Computed values

formula, space group, case, method, remark, result, observed
tetragonal PtNiTi₂, P4mm, -, PET-OMat-S (machine-learned potential), -, formation energy per atom -0.56 eV/atom, -
cubic Cu₂ZrY, Fm3̄m, -, HSE06, doubtful, cell volume per atom 19.3 Å^3/atom, -
chalcopyrite GaCuSe₂, -, -, HSE06, -, calculated bandgap energy 1.35 eV, "band gap 1.68 eV (chalcopyrite, 300 K)"
Cd2Hg5Te7, R3m, -, Stillinger-Weber (force field), -, lowest zone-center optical phonon frequency (negative if imaginary) 17.01 cm-1, -
L12 ZrPt3, Pm-3m, -0.75% biaxial strain in the (001) plane, MACE-MPA-0 (machine-learned potential), -, cell volume per atom 16.5 Å^3/atom, unstrained ZrPt3 (Pm-3m): volume 15.88 Å³/atom (diffraction)
monoclinic Zn₅CdSTe₂Se₃, Cm, -, PBEsol, doubtful, static relative permittivity 10.7, -
Rb2K2BeAs2, R-3m, -, PBEsol, -, bulk modulus K 16 GPa, -
In2GaAlS4, I-4, -, HSE06, without LO-TO splitting, maximum zone-center phonon frequency (no LO-TO splitting) 441 cm-1, -
tetragonal VF₅, P4/n, -, rVV10, doubtful: two programs disagree under rVV10, cell volume per atom 13.7 Å^3/atom, VF5 (Pnma): volume 14.16 Å³/atom (diffraction)
monoclinic GaIn₃TeSeS₂, Pm, -, EV93, -, average electron effective mass 0.41 m_e, -
orthorhombic RuTi₅, Cmmm, +2% uniaxial strain along [100], r2SCAN, -, lowest zone-center optical phonon frequency (negative if imaginary) 111.2 cm-1, -
trigonal SrBaSeSO₈, P3m1, -0.5% biaxial strain in the (10-10) plane, r2SCAN, -, "lowest zone-center optical phonon frequency (negative if imaginary) -63.12 cm-1; orientationally averaged electronic relative permittivity εr,∞ 2.441; polarization-averaged long-wavelength refractive index 1.562", -
Fe5Ni, P4/mmm, -, HSE06, not the ground state, net magnetic moment μ 2.63 μ_B/atom, -
tetragonal AlBaSr₂, P4mm, -, HSE06, -, Debye temperature derived from elastic moduli 175.4 K, -
RbKInF5, Pmmm, -, AM05, doubtful: it includes the strain energy of another functional's geometry, formation energy per atom -2.60 eV/atom, -
tetragonal NbTa₂, I4/mmm, -, LDA (VWN), -, DOS within ~0.2 eV of EF 1.397 states/eV per atom; mean Fermi velocity ⟨vF⟩ 4.861 10⁵ m/s, -